## InScNa2S4 [R-3m, no. 166]
r2SCAN meta-GGA results
bulk modulus: 55 GPa

## SnZnTe2 [R3m, no. 160], temperature: 300
r²SCAN+rVV10 results
lattice thermal conductivity in its best direction at 300 K by the Boltzmann equation in r2SCAN: 2.47 W/(m K)
mean lattice thermal conductivity with one isotope of each element at 300 K by the Boltzmann equation in r2SCAN: 2.17 W/(m K)
share of the heat-carrying phonons' scattering that is by four-phonon collisions at 300 K by the Boltzmann equation in r2SCAN: 13.0 %
free path beyond which half of the heat is carried at 300 K by the Boltzmann equation in r2SCAN: 21.2 nm
lattice thermal conductivity along a at 300 K by the Boltzmann equation in r2SCAN: 2.47 W/(m K)
lattice thermal conductivity along b at 300 K by the Boltzmann equation in r2SCAN: 2.47 W/(m K)

## Cu2Pt2Li [R-3m, no. 166]
r2SCAN meta-GGA results
phonon-limited resistivity at 300 K along the best direction in r2SCAN: 3.14 μΩ cm
ratio of the highest to the lowest resistivity by direction in r2SCAN: 7.17
phonon-limited resistivity at 77 K by Ziman's formula in r2SCAN: 0.71 μΩ cm
rise of the phonon-limited resistivity with temperature at 300 K in r2SCAN: 0.361 % per K
Drude lifetime of the electrons at 300 K in r2SCAN: 24.0 fs
plasma energy in r2SCAN: 6.81 eV

## Zn3Li6Ge3O4N4F4 [I-4, no. 82], temperature: 300
Boltzmann equation in r²SCAN results
mean lattice thermal conductivity at 300 K by the Boltzmann equation in r2SCAN: 15.96 W/(m K)
lattice thermal conductivity in r2SCAN at 300 K in the worst direction: 6.67 W/(m K)
ratio of the lattice thermal conductivity in r2SCAN at 300 K in the best direction to that in the worst: 3.1
mean width of the phonons, as a share of their frequency, in r2SCAN at 300 K: 1.0 %
share of the lattice thermal conductivity that is tunnelling between modes at 300 K by the Boltzmann equation in r2SCAN: 2.73 %

## ordered Cd0.5Zn0.5As2 [F222, no. 22]
r²SCAN with independent particles and HSE06's gap results
spread of the onset of absorption between polarisations: 0.31 eV
electronic permittivity by independent particles: 12.99
limiting solar efficiency of a film 500 nm thick: 17.4 %
absorption coefficient at 589 nm: 6.63 per μm

## 6H-GaP
r²SCANh results
remark: without LO-TO splitting
highest zone-center phonon: 400 cm⁻¹
experiment: GaP (zinc blende, F-43m): highest zone-centre phonon 367.3 cm⁻¹ (300 K, Raman scattering)

## Cu2PdCo [P-6m2, no. 187]
r2SCAN meta-GGA results
density: 9.76 g/cm³
energy above competing phases: 156 meV/atom
cohesive energy: 4.08 eV/atom
states at Fermi level: 0.44 per eV per atom

## Ga2CaO4 [P2_1/c, no. 14], (1 0 0) slab
r2SCAN meta-GGA results
surface energy: 0.90 J/m²